Simulation summary

## AlGaMn (P42/mmc)
HSE12s results
remark: doubtful; without LO-TO splitting
highest zone-center phonon: 337 cm-1

## Ga2ZnCu3 (P4/mmm)
GGA-PBEsol results
remark: without LO-TO splitting
highest zone-center phonon: 196 cm-1

## Ag3SO4F (P-43m), under 4 GPa
r²SCAN results
remark: without LO-TO splitting
highest zone-center phonon: 1076 cm-1

## ordered InP0.2As0.4Sb0.4 (Imm2), +2.4% [100]/[001] shear strain
r²SCAN results
remark: without LO-TO splitting
highest zone-center phonon: 307 cm-1

## Ti2VMoC4 (R3m)
GGA-PBEsol results
remark: without LO-TO splitting
highest zone-center phonon: 726 cm-1

## HfO2 (P42/nmc), +3.6% shear strain between [001] and [110]
GGA-PBEsol results
remark: without LO-TO splitting
highest zone-center phonon: 666 cm-1
lab value: unstrained HfO2 (monoclinic, P21/c): highest zone-centre phonon 774 cm⁻¹ (highest Raman-active mode, Raman spectroscopy)

## ordered MgS0.2Se0.8 (Immm)
GGA-PBEsol results
remark: without LO-TO splitting
highest zone-center phonon: 312 cm-1

## TiTa2Nb3 (P4/mmm), +1.5% uniaxial strain along [110]
r²SCAN results
remark: without LO-TO splitting
highest zone-center phonon: 211 cm-1

## ordered ZnGe0.5Si0.5N2 (I-42m)
PET-OMat-S (machine-learned potential) results
remark: without LO-TO splitting
highest zone-center phonon: 758 cm-1

## KAuSe (Cmcm)
PET-OMat-S (machine-learned potential) results
remark: without LO-TO splitting
highest zone-center phonon: 225 cm-1

## TaF4 (I4/mmm), (001) plane strained biaxially by -3%
HSE06+D3(BJ) results
remark: without LO-TO splitting
highest zone-center phonon: 660 cm-1

## LaCu3Si (P4mm)
GGA-PBEsol results
remark: without LO-TO splitting
highest zone-center phonon: 328 cm-1

## B1 PbS, +4.5% [110]/[001] shear strain
r2SCAN+rVV10 results
remark: without LO-TO splitting
highest zone-center phonon: 75 cm-1
lab value: unstrained PbS (Fm-3m): highest zone-centre phonon 65.04 cm⁻¹ (300 K, zone-centre TO phonon)

## L10 PtV, (001) plane strained biaxially by +2%
WC results
remark: without LO-TO splitting
highest zone-center phonon: 214 cm-1

## SrLa2S2H4 (I4/mmm)
GGA-PBEsol results
remark: without LO-TO splitting
highest zone-center phonon: 1026 cm-1

## Au3Sr2Ge (R-3m)
GGA-PBEsol results
remark: without LO-TO splitting
highest zone-center phonon: 158 cm-1